CaMgPd (Pnma), (001) surface, 12.6 Å film by DFT-r2SCAN → N(E) within ~0.2 eV of EF 0.394 states/eV per atom
In3Se (indium selenide) (R-3m, No. 166) by PBEsol+D3(BJ) → N(E) within ~0.4 eV of EF 0.400 states/eV per atom
ZrTeS4 (P2/m, No. 10) by DFT (LDA) (remark: doubtful) → effective mass of electrons 0.43 mₑ
Sc3IrO (scandium iridium oxide) (Cmcm, No. 63), Se at the O position, 1 in 6 by DFT-r2SCAN → substitution energy E_sub 4.41 eV
Ca4BiTe2Br (I4/mmm, No. 139) by GAM (remark: doubtful: it includes the strain energy of another functional's geometry) → ΔHf -1.08 eV per atom
zinc metasilicate (ZnSiO3) (Pnma, No. 62) by DFT-r2SCAN → volume 8.3 Å^3/atom; vs measured: ZnSiO3 (C2/c): volume 11.05 Å³/atom (diffraction)
InGaS2 (indium gallium sulfide) (C2/c, No. 15) by DFT-PBEsol (remark: doubtful) → polycrystalline Poisson's ratio ν (Hill average) 0.293, shear sound speed (polycrystalline) 1.603 km/s, ΘD (elastic) 186.9 K
Cs2RbAg3As2 (cesium rubidium silver arsenide) (R-3m, No. 166) by DFT-HSE06 → elastic stiffness c44 6.53 GPa, mixing energy relative to Cs3Ag3As2 and Rb3Ag3As2 in the R-3m structure 19.52 meV per atom, polycrystalline Poisson's ratio ν (Hill average) 0.374, longitudinal wave speed cL in a polycrystal 2.292 km/s, shear sound speed (polycrystalline) 1.029 km/s, ΘD (elastic) 107.1 K
FrAgSnCl5F (P1) by DFT-HSE06 → ΘD (elastic) 104.4 K
intermetallic Hf2MnRh (P4/mmm, No. 123) by DFT-r2SCAN → elastic stiffness c33 350.7 GPa, elastic stiffness c44 71.40 GPa, polycrystalline Poisson's ratio ν (Hill average) 0.300, longitudinal wave speed cL in a polycrystal 4.809 km/s, shear sound speed (polycrystalline) 2.571 km/s, ΘD (elastic) 337.9 K
intermetallic Ti4NbGa3 (100) (I4/mmm, No. 139), 8.7 Å film by DFT-PBEsol → specific surface energy 2.04 J/m^2
thorium nitride chloride (ThNCl) (P4/nmm, No. 129) by DFT-r2SCAN → ΔHf -2.45 eV per atom
intermetallic Nb2MoRu (P4/mmm, No. 123), neutral Ru vacancy, 32-atom cell by DFT-r2SCAN → mean outward relaxation of the nearest neighbours around the defect -0.051 Å, maximum host-atom displacement 0.051 Å
NaBa3BiO6 (R-3c) by DFT-r2SCAN → a-axis lattice constant 10.43 Å, c 12.12 Å
SrCaAg2As2 (strontium calcium silver arsenide) (P-3m1, No. 164), (11-20) surface plane, 11.1 Å film by MS1 (remark: doubtful: it includes the strain energy of another functional's geometry) → specific surface energy 0.78 J/m^2
Ag2CrBr6 (silver chromium bromide) (R-3, No. 148) by r2SCAN+rVV10 → N(E) within ~0.2 eV of EF 0.775 states/eV per atom, spin polarization ratio near the Fermi energy 57.72 %, largest atomic spin magnetic moment 3.039 Bohr magnetons
RuPtO4 (ruthenium platinum oxide) (I4_1md, No. 109) by DFT-HSE06 → N(E) within ~0.4 eV of EF 0.187 states/eV per atom
orthorhombic copper metagermanate, Co at the Cu position, 1 in 6 by DFT-r2SCAN (remark: not the ground state) → net spin magnetic moment per cell 8 Bohr magnetons, largest atomic spin magnetic moment 2.606 Bohr magnetons
intermetallic CrCoPt2 (P4/mmm, No. 123) by HISS (remark: doubtful) → GH 87.40 GPa, aggregate Young's modulus Y (VRH) 222.1 GPa, elastic stiffness c11 244.6 GPa, elastic stiffness c12 145.4 GPa, elastic stiffness c13 112.3 GPa, elastic stiffness c33 229.2 GPa
Y3RhGe3 (P-1), In substituting for Ge (next to 1 Ge, 3 Rh and 5 Y), 1 in 12 by DFT-r2SCAN → substitution energy E_sub 0.95 eV
intermetallic MnPt5 (100) (Cmmm, No. 65), 7.7 Å film by DFT (LDA) (remark: doubtful: it includes the strain energy of another functional's geometry) → specific surface energy 2.72 J/m^2
In2Ga2Al3Sb7 (indium gallium aluminum antimonide) (Imm2, No. 44), Cd at the Al position (site 1 of 2), 1 in 6 by DFT-r2SCAN → a-axis lattice constant 4.442 Å, unit cell dimension b 31.28 Å, c 6.265 Å, average nearest-neighbor distance at the 4-coordinate dopant site 2.786 Å, atomic volume change ΔΩ/Ω0 0.988 %
BaCu2Sb2 (barium copper antimonide) (P4/nmm, No. 129), (100) surface plane, 4.6 Å film by DFT-PBEsol → WF 3.64 eV
dibarium silicide (Ba2Si) (Pnma, No. 62) by DFT-r2SCAN → ΔHf -0.45 eV per atom; vs measured: formation enthalpy -107 kJ/mol (powder, Knudsen effusion vapour pressures)
intermetallic Au3Al2 (100) (Pnma, No. 62), 11.9 Å film by DFT-HSE06 (remark: doubtful: it includes the strain energy of another functional's geometry) → specific surface energy 1.30 J/m^2
LaZn2In, (001) film, about 8 Å thick (on the ordered crystal's own axes), with Sn for the outermost In by vdW-DF2 → WF 3.28 eV
Cs2CdGeS4 (I-4, No. 82) by DFT-HSE06 → volume 31.1 Å^3/atom
BaAuGe2 (barium gold germanide) (Cmcm, No. 63) by DFT-r2SCAN → a-axis lattice constant 4.810 Å, unit cell dimension b 18.36 Å, c 4.475 Å, ρ 8.062 g/cm³, mean nearest-neighbour (NN) spacing 2.811 Å, closest atom–atom distance 2.603 Å
Pt4Zn3Ga (I4/mmm) by PET-OMat-S (machine-learned potential) → softest optical mode frequency at q = 0 (negative if unstable) 61.60 1/cm
Sb2Ga2O4SeS (I4mm, No. 107) by PBEsol+D3(BJ) → theoretical electronic band gap 0.44 eV
In2AlPAs2 (P-3m1, No. 164) by DFT-r2SCAN → N(E) within ~0.4 eV of EF 0.411 states/eV per atom
BeHg3TeS3 (Amm2, No. 38) by DFT-r2SCAN (remark: doubtful) → ΔHf -0.33 eV per atom